Formula; Space group; Case; Method; Result; experiment
Ba2AlVO6; Fm-3m; on the lattice of Sr2AlVO6; PBE0-1/3; theoretical minimum direct band gap 4.365 eV; -
NiAs-type MgS; P63/mmc; -; r²SCAN0; theoretical minimum direct band gap 5.931 eV; -
Pb₄CdSe₅; R-3m; -; GW (G0W0@PBE); theoretical minimum direct band gap 0.601 eV; -
KTlS₅; Cm; on the lattice of RbTlS5; DFT-PBEsol; theoretical minimum direct band gap 1.501 eV; -
BeS; P-3m1; -3% biaxial strain in the (0001) plane, other dimensions held; N12; theoretical minimum direct band gap 5.099 eV; -
Tl₂CdGeS₄; I-42m; -; hybrid DFT (HSE06); "theoretical minimum direct band gap 1.643 eV; direction-averaged hole mass m_h (harmonic mean) 0.796 m_0"; -
Rb₂Ag₂SeTe; P-6m2; -3% biaxial strain in the (10-10) plane, other dimensions held; DFT (r2SCAN); theoretical minimum direct band gap 0.249 eV; -
BiNbO₄; C2; -; DD-r²SCANH; "theoretical minimum direct band gap 5.213 eV; median photon energy hν for optical transitions 8.379 eV"; BiNbO4 (P-1): band gap 3.36 eV (powder, diffuse reflectance)
CaPb₃Ga₄O₁₀; P1; -; GW (G0W0@r²SCAN); theoretical minimum direct band gap 2.945 eV; -
SrZrN₂; P4/nmm; on the lattice of SrTiN2; HSEsol; theoretical minimum direct band gap 1.981 eV; -
MgZnO₂; P-4m2; -4.5% biaxial strain in the (001) plane; hybrid DFT (HSE06); theoretical minimum direct band gap 3.396 eV; MgZnO2 (alloy, P63mc): band gap 4.5 eV (film)
BaSrSe2O6; R-3; +1.5% uniaxial strain along [1-100], other dimensions held; hybrid DFT (HSE06); theoretical minimum direct band gap 5.897 eV; -
wurtzite BeTe; P6₃mc; at 1 GPa; hybrid DFT (HSE06); theoretical minimum direct band gap 3.609 eV; BeTe (F-43m) at ambient pressure: smallest direct gap 4.1 eV (298 K)
MgSe; P4₂/mnm; -; M06; theoretical minimum direct band gap 4.386 eV; MgSe (zinc blende, F-43m): band gap 4.05 eV (300 K)
r-BN; R3m; +3% uniaxial strain along [11-20], other dimensions held; TPSSh; theoretical minimum direct band gap 5.572 eV; BN (hexagonal (layered), P63/mmc): smallest direct gap 6.42 eV (film, 300 K, photocurrent excitation spectroscopy)
Sn₂Zn₂SSe₃; R3m; -; HISS+SOC; "theoretical minimum direct band gap 1.598 eV; direction-averaged hole mass m_h (harmonic mean) 0.653 m_0"; -